DFT results

Task: estimate the DFT (r2SCAN) result for the (1 3 0) face of orthorhombic Mg2Cu (Fddd, #70).
Answer: surface energy γ 1.10 J m-2

Experiment gives FeSi (phase not stated) a saturation moment per atom of 0.1 μB (5 K, disordered alloy, per Fe atom, magnetisation measurements).
Task: estimate the DFT (r2SCAN) result for epsilon-FeSi (P213, #198) (remark: the magnetic order is undecided).
Answer: maximum on-site magnetic moment 1.50 μ_B, magnetisation μ0M 0.00 T, spin polarization ratio at the Fermi energy (absolute value) 0.00 % and energy of the lowest non-ferromagnetic order relative to the ferromagnetic state -3 meV per magnetic atom

Q: What does DFT (r2SCAN) give for hexagonal Hf3NbC4 (P63/mmc, #194)?
A: The shear modulus G is 193 GPa and the Young's modulus is 465 GPa.

In the lab, Fe7Pd3 (alloy, Fm-3m) shows a Young's modulus of 72 GPa (295 K, vibrating reed).
Task: estimate the DFT (r2SCAN) result for Fe7Pd3 (P4/nmm).
Answer: shear modulus G 57 GPa and Young's modulus 154 GPa

Q: What does DFT-PBEsol give for orthorhombic ScZrN2 (Cmmm, #65)?
A: The V/N is 11.4 A^3/atom.

Task: estimate the hybrid DFT (HSE06) result for NaGaSiO4 (R3).
Answer: calculated min. direct gap 5.94 eV and calculated band gap including spin-orbit coupling 5.92 eV

Q: What does r²SCAN+rVV10 give for the (0001) face of rhombohedral CsTbS2 (R-3m, #166)?
A: The surface energy γ is 0.55 J m-2.

Q: What does r²SCAN+rVV10 give for the (3 3 1) face of orthorhombic As2S5 (Fdd2, #43) (remark: perhaps lowered by a distortion)?
A: The surface energy γ is 0.33 J m-2.

Q: What does DD-r²SCANH with spin-orbit coupling give for orthorhombic Na2ThMoO6 (Cmc21, #36)?
A: The calculated VBM–CBM gap is 5.73 eV.

Task: estimate the DFT (r2SCAN) result for BaIrO3 (C2/c).
Answer: elongation ratio of the Wulff shape 1.25, equilibrium morphology flatness 1.03, fractional area of the dominant set of symmetry-equivalent faces on the Wulff polyhedron 21 %, weighted surface energy of the Wulff shape 0.91 J m-2, formation energy ΔEf for a 5 nm crystallite -1.690 eV per atom and sphericity (Wulff construction) 0.94

Q: What does r²SCANh give for Cu12Zn6SnSi5Te12S12 (C2)?
A: The calculated band gap including spin-orbit coupling is 1.46 eV, the D_calc is 5.19 g cm⁻³ and the signed distance to the hull of all other phases (positive above) is 58 meV per atom.

Q: What does DFT (r2SCAN) give for rhombohedral HfN2 (R-3m, #166) (without spin polarization)?
A: The D_calc is 9.87 g cm⁻³, the E_coh per atom is 6.21 eV per atom and the density of states at the Fermi energy is 0.036 per eV per atom.

Experimentally, Al2O3 (sapphire, R-3c) has a band gap of 8.86 eV (perpendicular orientation).
Task: estimate the hybrid DFT (HSE06) result for rhombohedral Al2O3 (R-3, #148).
Answer: calculated VBM–CBM gap 4.15 eV

Task: estimate the DFT (r2SCAN) result for tetragonal La2YO4Br (P4/mmm, #123).
Answer: D_calc 5.62 g cm⁻³, signed distance to the hull of all other phases (positive above) 96 meV per atom and E_coh per atom 6.59 eV per atom

Experimentally, CaNiGa2 (Cmcm) has a volume of 18.29 Å³/atom (293 K, diffraction).
Task: estimate the DFT (r2SCAN) result for CaNiGa2 (Cmcm).
Answer: V/N 18.0 A^3/atom

Task: estimate the DFT (r2SCAN) result for KAlW2O8 (P-3m1).
Answer: calculated VBM–CBM gap 5.20 eV

In experiments on BeGeN2 (Pmc21), the band gap is 4.9 eV (powder, diffuse reflectance).
Q: What does hybrid DFT (HSE06) give for orthorhombic BeGeN2 (Pbam, #55)?
A: The calculated VBM–CBM gap is 4.83 eV.

Task: estimate the DFT (r2SCAN) result for LiBa2BiSe (P63/mmc).
Answer: calculated min. direct gap 1.72 eV

Task: estimate the DFT (r2SCAN) result for monoclinic NaSr4SiS4 (C2, #5).
Answer: D_calc 3.27 g cm⁻³, signed distance to the hull of all other phases (positive above) 34 meV per atom and E_coh per atom 4.42 eV per atom

Q: What does hybrid DFT (HSE06) give for monoclinic Ca3Al2P4 (C2/c, #15)?
A: The calculated VBM–CBM gap is 1.92 eV.

Task: estimate the DFT (r2SCAN) result for monoclinic ordered TlGaSe1.5S0.5 (C2/c, #15).
Answer: magnetic moment per atom 0.00 Bohr magnetons per atom

Q: What does the study of a defect (r²SCAN+rVV10, against HSE06's band edges) give for interstitial H in Li7Ag2As3 (P63cm)?
A: The formation energy of the defect with the Fermi level at mid-gap, under growth conditions that favour it is 1.37 eV.

Task: estimate the DFT (r2SCAN) result for CdZn3In2Al2As4S4 (P1).
Answer: V/N 23.2 A^3/atom

Task: estimate the DFT (r2SCAN) result for the (10-11) face of rhombohedral Zn15Hf16GeO48 (R3, #146) (remark: may be polar).
Answer: surface energy γ 1.74 J m-2

Task: estimate the DFT (r2SCAN) result for monoclinic Ni8Zn3Ga3Sn10 (P2, #3).
Answer: magnetic moment per atom 0.00 Bohr magnetons per atom

Q: What does DFT (r2SCAN) give for orthorhombic TaW3 (Cmcm, #63)?
A: The shear modulus G is 129 GPa and the Young's modulus is 338 GPa.

Task: estimate the DFT (r2SCAN) result for tetragonal Pd7Tl (P4/mmm, #123).
Answer: magnetic moment per atom 0.00 Bohr magnetons per atom

Task: estimate the DFT (r2SCAN) result for triclinic Zr3O3N2 (P-1, #2).
Answer: D_calc 5.07 g cm⁻³, signed distance to the hull of all other phases (positive above) 35 meV per atom and E_coh per atom 7.28 eV per atom

Task: estimate the DFT (r2SCAN) result for orthorhombic Sn3I4Br2 (Fdd2, #43).
Answer: D_calc 4.37 g cm⁻³, signed distance to the hull of all other phases (positive above) 27 meV per atom and E_coh per atom 2.55 eV per atom

Task: estimate the DFT (r2SCAN) result for Cs2PdS (Cmcm).
Answer: magnetic moment per atom 0.00 Bohr magnetons per atom

Task: estimate the HSE06, as a correction to r²SCAN+rVV10 result for the (0 0 1) face of monoclinic V2O5·3H2O (C2, #5).
Answer: HSE06 depth of the valence band maximum below the vacuum level 10.32 eV

Task: estimate the r²SCAN+rVV10 result for monoclinic KBa2IrO6 (P21/c, #14).
Answer: D_calc 6.26 g cm⁻³, signed distance to the hull of all other phases (positive above) 12 meV per atom and E_coh per atom 4.96 eV per atom